Formula	Space group	System	Functional	Remark	Result	lab value
Ga4TeSeS2	P3m1	Br substituting for Se, 1 in 4	PBE+D3(BJ)	-	length of lattice vector a 3.787 Å; lattice constant c 15.83 Å; average distance from the impurity site to the 3 nearest atoms 2.728 Å; relative change in volume per atom 0.562 %	-
AuCuAl2 intermetallic	P2_1/m, #11	(001) surface plane, 6.3 Å slab	DFT (PBEsol)	-	surface formation energy 1.60 J/m2	-
Li2SO	P6_3mc, #186	-	DFT (r2SCAN)	-	computed E_g 0.35 eV	-
c-BN	-	-	DFT (PBE)	-	enthalpy of formation -1.21 eV per atom	formation enthalpy -266.9 kJ/mol (powder, 298.15 K, fluorine bomb calorimetry)
In4AlPAs4	Cm, #8	neutral Al interstitial, 30-atom cell, chemical potentials of the pure elements	PBEsol+D3	doubtful: it includes the strain energy of another functional's geometry	E_form 2.08 eV	-
Co2Al intermetallic	P-3m1, #164	(11-20) surface plane, 4.0 Å slab	DFT (r2SCAN)	-	electronic DOS in a window of about ±0.2 eV centered on the Fermi energy 0.746 states/eV per atom; near-E_F spin polarization -47.30 %; largest atomic spin magnetic moment 1.868 Bohr magnetons	-
barium nitride (Ba2N)	R-3m, #166	(11-20) surface plane, 3.9 Å slab	AM05	doubtful: it includes the strain energy of another functional's geometry	surface formation energy 0.38 J/m2	-
L12 TiPt3	Pm-3m, #221	Ag atom occupying a Pt lattice site, sublattice concentration 1/24	DFT (PBEsol)	-	substitution energy E_sub 1.44 eV	-
GeSb2SeTe3	R3m, #160	-	rev-vdW-DF2	-	mean atomic volume 29.8 Å3/atom	-
Si6C5Ge	P1, #1	neutral C antisite on the Si site (site 3 of 6), 36-atom cell, chemical potentials of the pure elements	DFT (PBEsol)	-	E_form 3.30 eV	-
gallium arsenide (GaAs)	-	(110) surface plane, 16.1 Å slab	vdW-DF-C09	-	electron affinity χ 4.05 eV	electron affinity 4.07 eV (single crystal, (110) face, photoelectric threshold minus gap)
gallium antimonide (GaSb)	-	neutral Sb antisite on the Ga site, supercell size: 32 atoms, chemical potential limit: Ga-rich	DFT (PBE)	-	E_form 1.98 eV	-